At the DFT (r2SCAN) level, InB4N5 [I-4m2] (remark: without LO-TO splitting) shows a top zone-centre optical mode of 1153 cm⁻¹.
At the DFT (r2SCAN) level, Pt6TaSi4 [P-6m2] (remark: without LO-TO splitting) shows a top zone-centre optical mode of 468 cm⁻¹.
According to MACE-MPA-0 (machine-learned potential), Ag2BiSbSe4 [P2/m] (remark: without LO-TO splitting) has a top zone-centre optical mode of 161 cm⁻¹.
At the PET-MAD-S 1.6 (machine-learned potential) level, BaSeI [Immm] (on the lattice of BaTeI) (remark: without LO-TO splitting) shows a top zone-centre optical mode of 280 cm⁻¹.
At the hybrid DFT (HSE06) level, wurtzite ZnS (sheared by +6.75% between the [1-100] and [0001] axes) (remark: without LO-TO splitting) shows a top zone-centre optical mode of 334 cm⁻¹. Experimentally, unstrained ZnS (F-43m) has a highest zone-centre phonon of 278 cm⁻¹ (at 16 K, by Raman scattering).
According to GAM, Mg3BeTeS3 [R3m] (remark: without LO-TO splitting) has a top zone-centre optical mode of 465 cm⁻¹.
According to DFT (r2SCAN), Mg2NaAlTe4 [I-42m] (remark: without LO-TO splitting) has a top zone-centre optical mode of 309 cm⁻¹.
According to r2SCAN+D3(BJ), monoclinic GaTe (under uniaxial strain of +4.5% in the [010] direction, other dimensions fixed) (remark: without LO-TO splitting) has a top zone-centre optical mode of 280 cm⁻¹. In the lab, unstrained GaTe (monoclinic, C2/m) shows a highest zone-centre phonon of 283.8 cm⁻¹ (angle-resolved polarized Raman).
At the HISS level, Ti2N [R-3m] (remark: without LO-TO splitting) shows a top zone-centre optical mode of 645 cm⁻¹.
At the DFT (PBEsol) level, TiMnF6 [R-3] (at the lattice parameters of MnNiF6) (remark: without LO-TO splitting) shows a top zone-centre optical mode of 578 cm⁻¹.
According to rVV10, ZrNbS3Te [P3m1] (remark: without LO-TO splitting) has a top zone-centre optical mode of 341 cm⁻¹.
At the rVV10 level, MgGeTe2 [P63mc] (remark: without LO-TO splitting) shows a top zone-centre optical mode of 267 cm⁻¹.
According to SevenNet-0 (machine-learned potential), PdZr2Si2 [Immm] (remark: without LO-TO splitting) has a top zone-centre optical mode of 425 cm⁻¹.
At the DFT (r2SCAN) level, ordered Ge0.25Si0.75 [P-4m2] (remark: without LO-TO splitting) shows a top zone-centre optical mode of 495 cm⁻¹. Measurements on Ge0.25Si0.75 (diamond-type random alloy, Fd-3m) find a highest zone-centre phonon of 502 cm⁻¹ (film, 300 K, Raman scattering).
At the DFT (LDA) level, GaSrP [P4/nmm] (remark: without LO-TO splitting) shows a top zone-centre optical mode of 359 cm⁻¹.
According to GFN1-xTB (tight binding), Pd7Cd [Fm-3m] (+1.2% uniaxial strain along [110]) (remark: without LO-TO splitting) has a top zone-centre optical mode of 189 cm⁻¹.